DFT results

With GGA-PBEsol, we obtain for CaScB4 in P6/mmm a volume per atom of 10.8 Å³ per atom.
Calculations on NaCl-type ruthenium monohydride with r²SCAN yield a volume per atom of 7.8 Å³ per atom.
Calculations on strontium nickelate (SrNiO3) in Pnma with r²SCAN yield a volume per atom of 10.9 Å³ per atom.
Calculations on Mg2CoBr6 in P-31m with r²SCAN+rVV10 yield a volume per atom of 25.7 Å³ per atom.
Experiment gives GeSe (Pnma) a volume of 22.91 Å³/atom (diffraction). Calculations on germanium(II) selenide (GeSe) in Imm2 with PET-OMat-S (machine-learned potential) yield a volume per atom of 27.0 Å³ per atom.
With r²SCAN, we obtain for La2Ru2Cd in Immm a volume per atom of 23.1 Å³ per atom.
Calculations on RbTlZn2Sb2 in P-3m1 with MACE-MPA-0 (machine-learned potential) yield a volume per atom of 32.7 Å³ per atom.
With r²SCAN, we obtain for Ti3MoN4 in C2/m a volume per atom of 9.7 Å³ per atom.
With r²SCAN, we obtain for RbInSbH in R3m a volume per atom of 30.8 Å³ per atom.
With EAM (force field), we obtain for Ta5W6Mo in Immm a volume per atom of 16.6 Å³ per atom.
Calculations on Cu8GaAl2 in P-1 with r²SCAN yield a volume per atom of 12.2 Å³ per atom.
In experiments on In2O3 (R-3c), the volume is 12.61 Å³/atom (diffraction). With PET-OMAD-S (machine-learned potential), we obtain for diindium trioxide (In2O3) in R-3 a volume per atom of 13.6 Å³ per atom.
With vdW-DF3-opt2, we obtain for Sb2S2Te in R3m a volume per atom of 26.6 Å³ per atom.
With MACE-MPA-0+D3(BJ) (machine-learned potential), we obtain for K2PtIBr3 in Amm2 a volume per atom of 35.5 Å³ per atom.
Calculations on Cd5S2Se2Te in Cm with PET-OMAD-S (machine-learned potential) yield a volume per atom of 27.8 Å³ per atom.
With r²SCAN+rVV10, we obtain for Sr6Pt2Au in P-31m a volume per atom of 38.2 Å³ per atom.